{"formula": "tetragonal ordered Hf0.5Zr0.5O2", "sg": "P-4m2, No. 115", "xc": "DFT-PBE", "remark": "doubtful", "hole effective mass (harmonic mean over directions) [m_e]": 1.504}
{"formula": "monoclinic ordered ZrSe0.5Te1.5", "sg": "Pm, No. 6", "case": "with the lattice vectors of Mo2SeTe3", "xc": "PBE+D3(BJ)", "DOS within ~0.4 eV of EF [states/eV per atom]": 0.442}
{"formula": "rhombohedral ordered InGa0.5Al0.5O3", "sg": "R3, No. 146", "xc": "DFT-PBE", "volume per atom [Å³/atom]": 11.4}
{"formula": "orthorhombic ordered PbZr0.5Ti0.5O3", "sg": "Pmm2, No. 25", "xc": "DFT-PBEsol", "theoretical density [g/cm3]": 7.940, "mean nearest-neighbor separation [Å]": 2.036}
{"formula": "tetragonal AgNaClI", "sg": "P4/mmm, No. 123", "xc": "MACE-MPA-0 (machine-learned potential)", "volume per atom [Å³/atom]": 27.8}
{"formula": "tetragonal FeMnMo4B4", "sg": "P4/m, No. 83", "xc": "DFT (LDA)", "DOS within ~0.2 eV of EF [states/eV per atom]": 0.594, "spin polarisation in the vicinity of the Fermi level [%]": -5.66, "largest local magnetic moment (spin contribution) [μB]": 1.497}
{"formula": "α-cristobalite SiO2", "sg": "P4_12_12, No. 92", "xc": "DFT-PBEsol", "theoretical band gap [eV]": 5.55, "lab value": "SiO2 (quartz, P3121): band gap = 9.0 eV (approximate)"}
{"formula": "trigonal NiPtRh2", "sg": "P3m1, No. 156", "xc": "PET-OMat-S (machine-learned potential)", "E_f [eV/atom]": 0.04}
{"formula": "rhombohedral InCuI4", "sg": "R-3m, No. 166", "case": "(0001) plane strained biaxially by +1.5%", "xc": "PBE+D3(BJ)", "volume per atom [Å³/atom]": 32.1}
{"formula": "4H-ZnS", "case": "(0001) plane strained biaxially by -0.8%", "xc": "DFT-PBEsol", "remark": "without LO-TO splitting", "top zone-centre optical mode [1/cm]": 342, "lab value": "unstrained ZnS (F-43m): highest zone-centre phonon = 277 cm⁻¹ (Raman scattering at room temperature)"}
{"formula": "hexagonal Li3Sb", "sg": "P63/mmc", "xc": "PBE+D3(BJ)", "hole effective mass (harmonic mean over directions) [m_e]": 0.449}
{"formula": "orthorhombic ordered Zn0.5Cd0.5Se0.5Te0.5", "sg": "Pmm2, No. 25", "case": "uniaxial [010] strain of -1%", "xc": "PBE+D4", "hole effective mass (harmonic mean over directions) [m_e]": 0.166, "ΔE vs. the undeformed cell [meV atom⁻¹]": 0.526, "σ (uniaxial, tension positive) [GPa]": -0.506}
{"formula": "Sn2HgSeTe2", "sg": "P-3m1", "case": "-1.5% biaxial strain in the (0001) plane", "xc": "DFT-PBE", "a-axis lattice constant [Å]": 4.354, "cell length c [Å]": 10.78, "theoretical density [g/cm3]": 7.243, "mean nearest-neighbor separation [Å]": 3.074, "shortest Hg–X distance (X in the first shell) [Å]": 3.111, "first-shell Hg bond distance (max.) [Å]": 3.111}
{"formula": "TiNbSi2", "sg": "Immm", "case": "-3.6% uniaxial strain along [010], other dimensions held", "xc": "optB88-vdW", "DOS within ~0.2 eV of EF [states/eV per atom]": 0.533, "average electron speed at the Fermi level [10⁵ m/s]": 5.180}
{"formula": "rhombohedral Zn2AsF", "sg": "R3m, No. 160", "case": "under 15 GPa pressure", "xc": "DFT-PBEsol", "theoretical density [g/cm3]": 7.422, "mean nearest-neighbor separation [Å]": 2.215, "shortest As–X distance (X in the first shell) [Å]": 2.483, "first-shell As bond distance (max.) [Å]": 2.577, "volumetric strain [%]": -22.43}
{"formula": "trigonal ScBiO3", "sg": "P3m1, No. 156", "xc": "PBE0", "theoretical smallest valence-to-conduction band gap at the same k-point [eV]": 3.013}
{"formula": "cubic AlScLa2O6", "sg": "Fm-3m, No. 225", "case": "with the lattice vectors of La2FeAlO6", "xc": "DFT-PBEsol", "mean nearest-neighbor separation [Å]": 2.016, "average of the 6 shortest interatomic distances from the Sc site [Å]": 1.983}
{"formula": "tetragonal BiSr2AsO6", "sg": "I4/m, No. 87", "case": "(001) plane strained biaxially by -1.5%", "xc": "DFT-PBE", "a-axis lattice constant [Å]": 5.706, "cell length c [Å]": 8.486, "theoretical density [g/cm3]": 6.673, "mean nearest-neighbor separation [Å]": 2.067, "shortest O–X distance (X in the first shell) [Å]": 1.864, "first-shell O bond distance (max.) [Å]": 1.916}
{"formula": "monoclinic Cu5Pt", "sg": "C2/m, No. 12", "xc": "DFT-PBEsol", "E_f [eV/atom]": -0.06}
{"formula": "Cd3HgS2Se2", "sg": "Pm", "xc": "Stillinger-Weber (force field)", "bulk modulus [GPa]": 58}
{"formula": "orthorhombic SnGe2N4", "sg": "Imma, No. 74", "case": "(001) plane strained biaxially by -2%", "xc": "r²SCAN+rVV10", "remark": "doubtful", "hole effective mass (harmonic mean over directions) [m_e]": 1.121}
{"formula": "zinc-blende BP", "sg": "F-43m, No. 216", "case": "uniaxial [111] strain of -4.5%", "xc": "GW (G0W0@PBE)", "theoretical band gap [eV]": 1.34, "lab value": "unstrained BP (zinc blende, F-43m): band gap = 2.0 eV"}
{"formula": "hexagonal CuCo", "sg": "P6_3/mmc, No. 194", "case": "uniaxial [1-100] strain of -0.8%", "xc": "MACE-MPA-0 (machine-learned potential)", "ΔE vs. the undeformed cell [meV atom⁻¹]": 0.434, "σ (uniaxial, tension positive) [GPa]": -1.501}
{"formula": "tetragonal ZrNbGe2O8", "sg": "P-4m2, No. 115", "case": "under 3 GPa pressure", "xc": "DFT-PBEsol", "volume per atom [Å³/atom]": 10.3}
{"formula": "cubic SiSb2", "sg": "Pa-3, No. 205", "xc": "PBE+D3", "DOS within ~0.4 eV of EF [states/eV per atom]": 0.425}
{"formula": "cubic perovskite TiSnO3", "xc": "mBJ", "theoretical band gap [eV]": 1.37, "lab value": "TiSnO3 (R-3): band gap = 1.82 eV (powder, diffuse reflectance)"}
{"formula": "ScBN2", "sg": "Cm", "xc": "r²SCAN+D3(BJ)+SOC", "remark": "doubtful: it includes the strain energy of another functional's geometry", "E_f [eV/atom]": -0.88}
{"formula": "La2PbTiO6", "sg": "P4/mmm", "xc": "DFT (r2SCAN)", "theoretical density [g/cm3]": 7.243, "mean nearest-neighbor separation [Å]": 2.162, "a-axis lattice constant [Å]": 4.176, "cell length c [Å]": 8.268, "average of the 6 shortest interatomic distances from the Ti site [Å]": 2.015}
{"formula": "rutile VO2", "sg": "P42/mnm", "xc": "DFT (r2SCAN)", "DOS within ~0.2 eV of EF [states/eV per atom]": 0.458, "spin polarisation in the vicinity of the Fermi level [%]": 100, "largest local magnetic moment (spin contribution) [μB]": 1.125}
{"formula": "trigonal ordered W0.25Mo0.75SSe", "sg": "P3m1, No. 156", "case": "sheared by +1.8% between the [11-20] and [1-100] axes", "xc": "PBE+D3(BJ)", "remark": "doubtful: the gap is so narrow that the bands may be inverted", "CBM effective mass [m_e]": 0.63}
{"formula": "CaMg4Sc", "sg": "F-43m", "xc": "MACE-MPA-0 (machine-learned potential)", "bulk modulus [GPa]": 36}
{"formula": "tetragonal CoCdO3", "sg": "P4/mmm, No. 123", "case": "under 6 GPa pressure", "xc": "DFT-PBEsol", "volume per atom [Å³/atom]": 9.9}